zinc-blende GaSb (F-43m), Ga on Sb's site next to a vacancy of Sb, in its lowest form at each charge by HSE06 hybrid DFT (remark: not checked against measurements) → lowest eigenvalue of the elastic dipole tensor in charge state -1, with the Fermi level at the VBM (positive for lattice expansion) -14.8 eV, P2 (principal elastic dipole components ordered P1 ≤ P2 ≤ P3, positive = expansive), q = -1, EF = E_VBM -4.4 eV, maximum eigenvalue of the elastic dipole tensor Pij for q = -1 and EF = E_VBM (positive = expansive) -2.4 eV
amorphous Ga-Zn oxide (Ga:Zn = 1:1), O atom (of a hydroxyl; neighbours Zn at 1.99 Å (which has 4 O), Zn at 2.03 Å (4 O), Zn at 2.10 Å (4 O); H at 1.007 Å; 1.01 Å from the defect) at interstitial H (charge -1; as a hydroxyl; nearest metals Zn at 2.4 Å, Zn at 2.4 Å, Zn at 2.5 Å, Zn at 2.6 Å and Ga at 2.7 Å) by r2SCAN ΔSCF (remark: a learned potential made the glass; metals trap two of the electrons; includes a lasting rearrangement of the glass; without the cell's charged background, about 0.2 eV higher per unit of positive charge) → O 1s binding energy relative to the average for oxygen in the defect-free film 0.86 eV
trigonal V2N (P-31m, no. 162), Au atom occupying a vanadium lattice site, Δμi ≤ 0 and vacancy E_f ≥ 0 as the only bounds on the rich limits, no limits from other compounds by r2SCAN meta-GGA (remark: not checked against measurements) → Au impurity formation energy in the V-rich limit, referenced to bulk Au 4.50 eV, Au impurity formation energy in the N-rich limit, referenced to bulk Au 2.85 eV
tetragonal NbAs (I4_1md, no. 109), freestanding 0.68 nm thick membrane with (112) surface orientation, made, 6 atomic planes, different top and bottom terminations (top: Nb), ordered array of 3.2 O adatoms per nm² on the upper surface by PBEsol on rescaled r2SCAN geometries (remark: functionals differ widely on its moments) → density of states at the Fermi energy per conductor atom 0.754 states/(eV atom)
β-Ga2O3 (C2/m), Be on Ga's site next to Hf on Ga's site, charge 0, at a 6-fold site of Ga and a 4-fold site of Ga, C1 symmetry by HSE06 at r2SCAN's lattice → mean separation of the defect's beryllium atom from 2 neighbouring oxygen atoms 1.650 Å
(010) surface of NiSi (indexed in Pnma with b as the shortest axis), initially clean, following adsorption of 28.3 fluorine atoms per nm², 1.13 nm² surface cell by rev-vdW-DF2//r2SCAN+rVV10 (remark: a rebuilt layer, which a real surface needn't reach; the starting surface has a lower form) → work function (WF) 6.48 eV, change in work function from the unmodified surface 1.61 eV
wurtzite GaN (P6_3mc, no. 186), Mn atom occupying a Ga lattice site next to a Ca atom occupying a Ga lattice site, most stable geometry for each charge state by HSE06 hybrid DFT (remark: not checked against measurements) → transition level ε(0/-1) measured from the VBM 1.39 eV, pressure derivative of the (0/-1) level position above the valence-band maximum 15 meV/GPa, d[EC − ε(0/-1)]/dP 24 meV/GPa
(210) cubic SrO surface (Fm-3m, no. 225), optimized 1×1 slab, 16.2 Å thick, cut between layers with spacing d = 1.15 Å, Sr + O termination at both top and bottom by r2SCAN meta-GGA (remark: may depend on the slab's thickness; on a k-mesh that may miss the band edges) → theoretical electronic gap of the slab including its surface bands 2.78 eV
P_In near the Al2O3/In-terminated InP(001) interface, depth 3.0 Å into InP from interface 1 (top cation-terminated InP(001)/Al2O3 interface), bonded to 4 P by r2SCAN meta-GGA (remark: one site in one model; includes a wider rearrangement of the stack; not converged with the cell's size; the same calculation in HSE06 missed its lab check) → +2/0 trap level above the InP valence band edge 0.28 eV
the reaction CH3CH2I* → CH2CH2I* + H* on Mo(110) precovered with 1.8 CH2CHCHCH2 per nm², 1.12 nm² cell by optB88-vdW//rev-vdW-DF2 (remark: not checked against measurements; an adsorbed state may be short-lived; the layer has a lower arrangement that the search missed) → reaction energy at infinite separation of the adsorbed species -0.39 eV
rocksalt ZrN, vacancy-assisted diffusion of substitutional In on Zr sites, path: the lowest for long-range travel by GGA-PBEsol (remark: a rival form or path lies close; not checked against measurements) → migration barrier at a hydrostatic volumetric strain of -1.5% 4.646 eV, migration barrier at a hydrostatic volumetric strain of +1.5% 4.260 eV, migration energy at -2% biaxial strain in the (001) plane for the most favorable orientation 4.674 eV, migration energy at +2% biaxial strain in the (001) plane for the most favorable orientation 3.912 eV, Em under [100] uniaxial stress at -1% strain (most favourable orientation) 4.472 eV, Em under [100] uniaxial stress at +1% strain (most favourable orientation) 4.336 eV
binding of C2H3O2⁻ to [Ga(C2H3O2)2(H2O)4]⁺ in water to form [Ga(C2H3O2)3(H2O)3] and H2O, ligand, in any protonation state: acetate by PBE0-D3(BJ)/SMD//B3LYP-D4 with no outer waters (remark: the same calculation in ωB97M-V/SMD missed its lab check; the method's mean absolute error on like measurements is 10.0 log units) → binding constant expressed as log10 K at 25 °C 9.8
trigonal W2C (P-31m, no. 162), Ge atom occupying a W lattice site, Δμi ≤ 0 and vacancy E_f ≥ 0 as the only bounds on the rich limits, no limits from other compounds by optB86b-vdW on r2SCAN geometries (remark: not checked against measurements) → Ge impurity formation energy in the W-rich limit, referenced to bulk Ge 2.85 eV, Ge impurity formation energy in the C-rich limit, referenced to bulk Ge 2.77 eV
orthorhombic CaAu2 (Imma, no. 74) by RPBE → lattice constant a 4.7234 Å, unit cell dimension b 7.2894 Å, lattice constant c 8.359 Å; vs experiment: a = 4.6, b = 7.085, c = 8.055 Å (diffraction, on the paper's own axes)
the reaction CH3OH* → CH2OH* + H* on Ru(0001) precovered with 1.9 (Cp) per nm², 1.59 nm² cell by harmonic transition-state theory on RPBE//rev-vdW-DF2 (remark: the reactant is unbound in this method, so this means little) → lg(k_fwd/s⁻¹) at 200 °C 4.6, lg(k_fwd/s⁻¹) at 300 °C 5.9, lg(k_fwd/s⁻¹) at 400 °C 6.9
(0001)-oriented α-Al2O3 with a hydroxylated surface (15.3 bridging OH sites/nm²), band of the symmetric C-H stretch of CH2 bonded to two C (one mode per cell) at the reacting site after the step O-H* + Ru(EtCp)2 → O-Ru(EtCp)* + EtCpH, cell area 1.4 nm² by rev-vdW-DF2 (remark: such values missed their lab check in r2SCAN+rVV10; the product may have lower forms) → harm. freq. 2897 cm-1
amorphous Ga-Zn oxide (Ga:Zn = 2:1), O atom (bonded to 3 Ga and 1 Zn; to 2 Ga and 1 Zn without the defect; 3.48 Å from the defect) at an O vacancy holding one H (charge -1; as H on metal; the missing O was bonded to 3 Ga; nearest metals Ga at 1.7 Å, Ga at 1.8 Å, Ga at 2.2 Å, Zn at 2.9 Å and Ga at 3.1 Å) by HSE06 on r2SCAN geometries (remark: such values missed their lab check; a learned potential made the glass; metals trap two of the electrons) → NQCC C_Q for ¹⁷O 2.90 MHz
short-circuited Mo(110)/wurtzite Al0.67Sc0.33N(0001)/Mo(110) capacitor, 8 cation planes thick, ordered alloy with zigzag chains of the rarer cation, at +2% biaxial strain, bcc Mo strained to fit the film, abrupt single-domain model, at the interface that the polarization points toward by r2SCAN+rVV10 (remark: not checked against measurements; the electrode is strained by up to 5.7%) → out-of-plane separation Δz between the film's outermost cations and the electrode's terminating plane 2.53 Å, interface-plane rumpling on the electrode side 0.40 Å, areal Bader charge density of the nearer half of the electrode -2.80 e/nm², mean QTAIM charge of the outermost N atoms in the film -2.21 e, largest outward offset of the film's N from its terminal cation layer -0.31 Å
second intermediate in the aqueous cleavage of the Sn-N bond of SnF3-NHSn(OH)3 (a cluster model of the oxidised surface of a nitride of Sn) by HF2⁻, 3 further explicit waters, etchant at 1 mol/L, a path on which the metal first binds the new group; at this point: with the bond whole and a new group other than water on the metal by B3LYP-D4/C-PCM → interatomic distance r(Sn-N) for the bond to the departing group 2.155 Å
amorphous gallium zinc oxide with an atomic Ga:Zn ratio of 1:2, Zn atom (bonded to 4 O at 1.95 to 2.04 Å), defect-free, melt-quenched sample 4 by LAK on r2SCAN geometries (remark: such values missed their lab check; a learned potential made the glass) → zinc-67 quadrupolar coupling C_Q -16.1 MHz
wurtzite-phase ZnO(0001) after fluorination, with 5.6 bridging F per nm², etch step *ZnF2 + HF(g) → *ZnF2-F + H (on 1 O), where F is shared with Zn and Zn (HF splitting its H-F bond), 1.08 nm² surface cell by r2SCAN+rVV10 (remark: the polar slab has an unscreened field) → zero-point contribution to the adsorption energy of the reactant 0.05 eV, change in zero-point energy from the separated reactants to the product 0.10 eV
polar orthorhombic ZrO2 (space group 29) with cation-site Gd at 12.5% and compensating O vacancies on 3.12% of the O sublattice, (001) growth plane, 0% biaxial strain, disorder represented by a single quasi-random Zr28Gd4O62 supercell by r2SCAN+rVV10 (remark: a more distorted form of the stress-free polar phase is lower) → average bond length of O 2.150 Å
a shorted capacitor of polar (Pca21) ZrO2 (001) between B-ended ZrB2(0001) electrodes, 8 cation planes thick, AlB2-type ZrB2 strained to fit the film, abrupt single-domain model, polarization counted from cubic fluorite by PBEsol with a finer k-mesh on r2SCAN+rVV10 geometries (remark: the same calculation in HSE06 missed its lab check) → electron barrier height for polarization directed toward the interface 1.85 eV, hole SBH at the interface on the head side of the polarization vector 2.04 eV
sinoite (Si2N2O), Pt interstitial, at the lowest point of the migration energy curve by HSE06 hybrid DFT (remark: a rival form or path lies close; not checked against measurements) → minimum principal component of the elastic dipole tensor for q = 0 (positive = expansive) 3.1 eV, middle principal value of the elastic dipole tensor Pij at q = 0 (positive = expands the crystal) 4.6 eV, largest principal value of the elastic dipole tensor in charge state 0 (positive for lattice expansion) 6.3 eV
the intermediate in the aqueous cleavage of the Ti-O bond of Ti(OH)3-OTi(OH)3 (a cluster model of TiO2) by NH3, 3 further explicit waters, etchant at 1 mol/L, a path on which the metal first binds the new group; at this point: with the bond whole and a new group other than water on the metal by B3LYP-D4/C-PCM → interatomic distance r(Ti-O) for the bond to the departing group 1.950 Å, Ti–N bond distance (new bond) 2.222 Å, angle between the newly bound group and the leaving group at the reaction center 155 °
N/Rh(111) with 12.1 N atoms nm⁻² adsorbed on the originally clean surface, 0.75 nm² surface cell by rev-vdW-DF2//r2SCAN+rVV10 (remark: a rebuilt layer, which a real surface needn't reach; r2SCAN+rVV10 missed its lab check on level shifts; r2SCAN+rVV10's magnetism here may be an artefact) → work function (WF) 5.84 eV, change in work function from the unmodified surface 0.39 eV
amorphous gallium zinc oxide with an atomic Ga:Zn ratio of 5:1, Ga atom (neighbours O at 1.80, 1.81, 1.84 and 1.89 Å; nearest metal Ga at 3.13 Å; 2.36 Å from the defect) at interstitial H (charge +1; as a hydroxyl; nearest metals Ga at 2.4 Å, Zn at 2.5 Å, Zn at 2.5 Å, Ga at 2.6 Å and Ga at 2.8 Å) by r2SCAN meta-GGA (remark: not checked against measurements; a learned potential made the glass; without the cell's charged background, about 0.2 eV higher per unit of positive charge; with the core hole its sign may differ) → initial-state Ga 1s core-level shift (CLS) from the mean Ga binding energy in the defect-free film -0.25 eV, initial-state Ga 1s core-level binding energy shift relative to the same atom in the defect-free structure 0.56 eV
3-atom Mo cluster on H-covered Si(100)-(2×1), each dimer atom bearing one H, lowest-energy configuration found, surface reaction allowed by rev-vdW-DF2 (remark: the same calculation in r2SCAN+rVV10 missed its lab check; an atom lies within the surface; includes the cost of raising sunken adatoms to the surface; it reacts with the surface, and a lower structure may well be missing) → Eb/n relative to isolated adatoms (positive = attractive) 0.51 eV
near-interface Ga dangling bond (three N neighbours) with an extra F, SiO2 on polar-face GaN, 0.7 Å inside GaN from interface 1, SiO2/GaN on the (0001) Ga face by HSE06 hybrid DFT (remark: one site in one model; the site was built around H, so may be tight; a lower structure may be missing; not checked against measurements) → Eb,F (positive if bound) w.r.t. interstitial F 4.9 Å into GaN at EF = EV(GaN) 3.51 eV
H3PO4-assisted hydrolysis of the Ge–Si bond in the SiGe cluster model GeH(OH)2-SiH3 in aqueous solution, adduct-free direct pathway, 1 M etchant, 3 added explicit waters by ωB97M-V/SMD//B3LYP-D4 (remark: this method missed its lab check) → electronic energy of the pre-reaction complex with respect to the separated reactants -46.4 kJ mol⁻¹, electronic energy of the first transition state relative to the separated reactants (Ge-O forms, Ge-Si breaks and H transfer) 112.1 kJ/mol, ΔE_elec(separated reactants → IM, bond cleaved, new group on the centre) 106.6 kJ mol⁻¹, electronic energy ΔE of the second TS (transfer of 2 H) measured from the separated reactants 116.9 kJ mol⁻¹, electronic energy of the product complex relative to the isolated reactants -59.4 kJ mol⁻¹
cubic ordered AlSb0.125As0.875 (F-43m, no. 216), Ga atom occupying an Al lattice site, ordered-alloy host, Wyckoff position 16e, coordinated by 3 As and 1 Sb (mean bond length 2.49 Å) by r2SCAN meta-GGA → net atomic charge of Ga from Bader analysis, defect charge state 0 0.68 e
gas-phase reaction ScBr3 + CH3SH → Sc(CH3S)Br2 + HBr by collision-limit rate theory on ωB97M-V//ωB97X-D3(BJ) (remark: this method missed its lab check on rates; no saddle was found, and the real rate may be far lower) → base-10 logarithm of an upper limit to the limiting high-pressure rate constant k∞ in cm³ molecule⁻¹ s⁻¹ at 100 °C -20.3, base-10 logarithm of an upper limit to the limiting high-pressure rate constant k∞ in cm³ molecule⁻¹ s⁻¹ at 200 °C -18.1, base-10 logarithm of an upper limit to the limiting high-pressure rate constant k∞ in cm³ molecule⁻¹ s⁻¹ at 300 °C -16.6, base-10 logarithm of an upper limit to the limiting high-pressure rate constant k∞ in cm³ molecule⁻¹ s⁻¹ at 400 °C -15.6